Calculations on the (001) surface of LuN in Fm-3m (9.5 Å film) with PBE yield an ionization energy of 3.3 eV.

Calculations on a (110)-oriented surface of Na2PtH6 in Fm-3m (7.7 Å thick) with TPSS yield an ionization energy of 6.4 eV.

With LDA, we obtain for the (100) surface of α-KHF2 in I4/mcm (14.0 Å film) an ionization energy of 8.5 eV.

With PBE+D3(BJ), we obtain for a two-dimensional (2D) nanosheet of In2SeS in P3m1 (4-layer slab) (remark: doubtful) an ionization energy of 5.5 eV.

Calculations on a film with its surfaces parallel to the (001) planes of TiO2 (approx. thickness 9 Å, Se instead of the outermost O) with TPSS yield an ionization energy of 6.7 eV.

Calculations on a two-dimensional (2D) nanosheet of SbPO4 in P2_1/m (2-layer slab) with PBE+D3(BJ) yield an ionization energy of 6.5 eV.

With PBEsol, we obtain for a (100)-oriented surface of Pb4SSe2Te in C2/m (7.1 Å thick) an ionization energy of 5.2 eV.

With HSE06@PBE, we obtain for a two-dimensional (2D) nanosheet of Bi2Te2S in R-3m (2-layer slab) an ionization energy of 5.2 eV.

Calculations on the (110) surface of tetragonal BaO2 in I4/mmm (8.0 Å film) with HSE06@PBE yield an ionization energy of 4.5 eV.

With r2SCAN, we obtain for a (11-20)-oriented surface of MgCdSSe in P3m1 (8.3 Å thick) an ionization energy of 6.5 eV.

With SCAN, we obtain for a sheet of W3Se5S (remark: doubtful) an ionization energy of 5.2 eV.

With HSE06, we obtain for a (11-20)-oriented surface of CdHgSTe in P3m1 (8.7 Å thick) an ionization energy of 6.0 eV.

Calculations on a (100)-oriented surface of Sc3Al2N5 in C2/m (6.9 Å thick) with PBE yield an ionization energy of 4.5 eV.

With HSE06@PBE, we obtain for a (100)-oriented surface of stishovite (SiO2) in P4_2/mnm (8.4 Å thick) an ionization energy of 10.1 eV. Experiment gives SiO2 (amorphous) an ionisation energy of 9.4 eV.

With HSE06@PBE, we obtain for a two-dimensional (2D) nanosheet of 3R-MoS2 in R3m (2-layer slab) (remark: doubtful) an ionization energy of 5.6 eV. Experiment gives MoS2 (2H monolayer, P63/mmc) an ionisation energy of 6.02 eV (monolayer, UPS).

Calculations on a film with its surfaces parallel to the (10-10) planes of GaAl5N6 (~9 Å thick ({11-20} of the parent hexagonal lattice), outermost Al replaced by Sc) with optB88-vdW yield an ionization energy of 4.1 eV.